{"compound": "ZrCu2Ni2Ga", "space_group": "Imm2", "method": "PET-OMat-S (machine-learned potential)", "remark": "doubtful: the cell and its end members may not have kept one structure", "energy of mixing from ZrNi4Ga and ZrCu4Ga in the F-43m structure [meV/atom]": -30.18}
{"compound": "Hf2NbN2", "space_group": "R3m", "method": "PET-MAD-S 1.6 (machine-learned potential)", "formation energy [eV/atom]": -1.31}
{"compound": "La2Ag2Al", "space_group": "Immm", "system": "on the lattice of Ca2Ag2Al", "method": "HSE06 hybrid DFT", "calculated band gap [eV]": 0.00}
{"compound": "TiNbGaAl", "space_group": "Pmmm", "system": "+1% biaxial strain in the (100) plane", "method": "r2SCAN+SOC", "density of states within about 0.2 eV of the Fermi level [states/eV per atom]": 0.522, "mean Fermi velocity [10⁵ m/s]": 5.095, "energy relative to the unstrained cell [meV/atom]": 1.251, "mean in-plane stress, positive in tension [GPa]": 1.100}
{"compound": "ordered Ba2.5Sr0.5OSe2", "space_group": "C2/m", "method": "r2SCAN meta-GGA", "lowest optical phonon at the zone centre (negative if imaginary) [cm⁻¹]": 42.55}
{"compound": "Ta2Zr2VN5", "space_group": "P-6m2", "method": "TM", "calculated band gap [eV]": 0.00}
{"compound": "TiWC", "space_group": "P31m", "method": "DFT (PBEsol)", "density of states within about 0.2 eV of the Fermi level [states/eV per atom]": 0.501, "shear modulus (Hill average) [GPa]": 139.8, "Young's modulus (Hill average) [GPa]": 358.5, "elastic constant C11 [GPa]": 461.7, "elastic constant C12 [GPa]": 186.0, "elastic constant C13 [GPa]": 179.1}
{"compound": "NbTiGe", "space_group": "I4/mmm", "method": "HISS", "density of states within about 0.4 eV of the Fermi level [states/eV per atom]": 0.411}
{"compound": "MnFeB2", "space_group": "Amm2", "method": "DFT-LDA", "magnetic moment [μB/atom]": 0.80, "lab value": "MnFeB2 (alloy, Pnma): saturation moment per atom 0.6816 μB (magnetometry)"}
{"compound": "ZnTe", "space_group": "R3m", "method": "EV93", "calculated band gap [eV]": 1.79, "lab value": "ZnTe (F-43m): band gap 2.3 eV (300 K)"}
{"compound": "ordered CuS0.25Se0.25Te0.5", "space_group": "P3m1", "system": "+3% isotropic strain within the (10-10) plane", "method": "r2SCAN meta-GGA", "volume [Å³/atom]": 21.8}
{"compound": "Ga5B2As4Sb3", "space_group": "R3m", "method": "SevenNet-l3i5 (machine-learned potential)", "volume [Å³/atom]": 22.9}